Simulation summary

| formula | symmetry | system | functional | result | experimental value |
|---|---|---|---|---|---|
| CaScPt4 | F-43m | - | DFT-r2SCAN | cell length a 7.564 Å | - |
| Zn4TeS3 | P-43m | - | DFT-PBE | cell length a 5.630 Å | - |
| NbMoSe4 | Cm, #8 | - | PBE+D3(BJ) | cell length a 12.49 Å; unit-cell edge length b 3.358 Å; cell length c 5.822 Å | - |
| Li2TaPO6 | R3, #146 | Ru on the P site, 1 in every 4 substituted | DFT-PBEsol | cell length a 4.956 Å; cell length c 12.94 Å; average distance from the impurity site to the 6 nearest atoms 1.901 Å; volume change per atom 3.340 % | - |
| MnP-type ZrTe | Pnma, #62 | - | DFT-PBE | cell length a 7.414 Å; unit-cell edge length b 3.802 Å; cell length c 7.038 Å; D_calc 7.326 g/cc; mean nearest-neighbour distance 2.893 Å; minimum interatomic distance 2.893 Å | a = 7.391, b = 3.772, c = 6.943 Å (293 K, diffraction, on the paper's own axes) |
| TiO2 | Pnma, #62 | Nb on the Ti site, 1 in every 8 substituted | DFT-PBEsol | cell length a 6.022 Å; unit-cell edge length b 3.809 Å; cell length c 8.874 Å; average distance from the impurity site to the 5 nearest atoms 1.923 Å; volume change per atom 2.775 % | - |
| Hf4Se7Te | Pm | - | r2SCAN+D3(BJ) | cell length a 6.525 Å; unit-cell edge length b 3.779 Å; cell length c 12.62 Å; β (conventional cell) 90.12 deg | - |
| Ag | - | - | DFT-PBEsol | cell length a 4.055 Å; D_calc 10.74 g/cc; mean nearest-neighbour distance 2.867 Å; minimum interatomic distance 2.867 Å | a = 4.09 Å (fcc, 300 K, derived from recommended density), density 10.5 g/cm³ (cubic close-packed) |
| Y2ScInN4 | R3m, #160 | C on the N site (next to 3 In and 3 Y), 6.25% C doping | DFT-PBEsol | cell length a 3.362 Å; cell length c 32.27 Å; average distance from the impurity site to the 6 nearest atoms 2.359 Å; volume change per atom 0.714 % | - |
| o-ZrRuP | - | - | DFT-PBEsol | cell length a 6.394 Å; unit-cell edge length b 3.853 Å; cell length c 7.283 Å; D_calc 8.265 g/cc; mean nearest-neighbour distance 2.502 Å; minimum interatomic distance 2.388 Å | a = 6.401, b = 3.868, c = 7.32 Å (on the paper's own axes) |
| Pb3S2Se | P-3m1, #164 | Te on the Se site, 1 in every 4 substituted | DFT (LDA) | cell length a 4.192 Å; average distance from the impurity site to the 6 nearest atoms 3.105 Å; volume change per atom 1.257 % | - |
| CoAl | R-3m, #166 | Ru on the Co site, 1 in every 16 substituted | DFT-PBEsol | cell length a 2.688 Å; cell length c 11.55 Å; average distance from the impurity site to the 12 nearest atoms 2.608 Å; volume change per atom 0.901 % | - |
| NbSeTe | P-3m1, #164 | S on the Se site, 1 in every 8 substituted | PBE+D3(BJ) | cell length a 3.528 Å; cell length c 12.97 Å; average distance from the impurity site to the 3 nearest atoms 2.434 Å; volume change per atom -0.366 % | - |
| L10 PtZn | P4/mmm | Pd substituting for Pt, 6.25% Pd | DFT-PBE | cell length a 2.884 Å; cell length c 3.511 Å; average distance from the impurity site to the 12 nearest atoms 2.754 Å; volume change per atom -0.159 % | - |
| MnP2O6 | P-31m, #162 | - | DFT-PBEsol | cell length a 4.510 Å; cell length c 4.669 Å | - |
| GaAl3N4 | P3m1, #156 | - | DFT-r2SCAN | cell length a 3.125 Å; cell length c 10.07 Å | - |
| La2MnCoSn2 | P-4m2, #115 | - | DFT-PBE | cell length a 4.610 Å; cell length c 7.102 Å; D_calc 6.922 g/cc; mean nearest-neighbour distance 2.864 Å; average distance from Co to its 4 nearest neighbors 2.727 Å | - |
| TiW4Ru5 | P4/mmm, #123 | Ta on the W site (site 1 of 2), 25% Ta doping | DFT-r2SCAN | cell length a 2.904 Å; cell length c 17.69 Å; average distance from the impurity site to the 12 nearest atoms 2.817 Å; volume change per atom 1.265 % | - |
| HfNbS4 | P-3m1, #164 | N on the S site (next to 3 Hf), 6.25% N doping | r2SCAN+D3(BJ) | cell length a 3.472 Å; cell length c 11.55 Å; average distance from the impurity site to the 3 nearest atoms 2.035 Å; volume change per atom -3.136 % | - |
| CuHf2Sb3 | P-4m2, #115 | - | DFT-PBE | cell length a 3.920 Å; cell length c 8.575 Å | a = 3.922, c = 8.595 Å (diffraction) |
| beta-FeB | Pnma | - | DFT-PBE | cell length a 5.444 Å; unit-cell edge length b 2.947 Å; cell length c 4.005 Å; D_calc 6.891 g/cc; mean nearest-neighbour distance 1.968 Å; minimum interatomic distance 1.791 Å | a = 5.502, b = 2.948, c = 4.06 Å (300 K, diffraction, on the paper's own axes), density 6.75 g/cm³ |
| pyrite PdSe2 | - | Au on the Pd site, 1 in every 8 substituted | DFT-PBEsol | cell length a 6.185 Å; average distance from the impurity site to the 6 nearest atoms 2.680 Å; volume change per atom 1.682 % | - |
| Ga2BP3 | Cc, #9 | - | DFT (LDA) | cell length a 6.212 Å; unit-cell edge length b 10.85 Å; cell length c 6.154 Å | - |
| Y2GeSiO7 | Cm, #8 | - | DFT-PBEsol | cell length a 6.915 Å; unit-cell edge length b 9.044 Å; cell length c 4.844 Å | - |
| Li4PtPdGa2 | R3m, #160 | Si on the Ga site (next to 4 Li, 1 Pd and 3 Pt), 1 in every 8 substituted | DFT-PBE | cell length a 4.283 Å; cell length c 21.01 Å; average distance from the impurity site to the 8 nearest atoms 2.548 Å; volume change per atom -1.073 % | - |
| Fe3Co2Ni7 | Pmm2 | - | DFT-PBEsol | cell length a 3.479 Å; unit-cell edge length b 3.491 Å; cell length c 10.46 Å | - |
| cubic ZnIn2S4 | Fd-3m | - | DFT-r2SCAN | cell length a 10.64 Å; D_calc 4.666 g/cc; mean nearest-neighbour distance 2.447 Å; average distance from Zn to its 4 nearest neighbors 2.378 Å | a = 10.622 Å, density 4.74 g/cm³ (spinel, prepared at 40 kbar and 670 K, quenched) |
| Na2TaNbO6 | P4/mmm, #123 | - | DFT-PBE | cell length a 3.977 Å; cell length c 7.954 Å; D_calc 5.488 g/cc; mean nearest-neighbour distance 2.149 Å; average distance from Nb to its 6 nearest neighbors 1.987 Å | - |
| Cu2CdSiSe4 | I-4, #82 | - | DFT-PBEsol | cell length a 5.607 Å; cell length c 11.24 Å | - |
| Cd2HgTe3 | Pm, #6 | - | DFT-r2SCAN | cell length a 8.038 Å; unit-cell edge length b 4.645 Å; cell length c 11.37 Å | - |
| InGaAsSb | P3m1, #156 | Pb on the Ga site, 1 in every 9 substituted | DFT-PBEsol | cell length a 4.336 Å; cell length c 7.153 Å; average distance from the impurity site to the 4 nearest atoms 2.883 Å; volume change per atom 2.027 % | - |
| BiSb5Te6 | P3m1, #156 | - | PBE+D3(BJ) | cell length a 4.316 Å; cell length c 23.35 Å | - |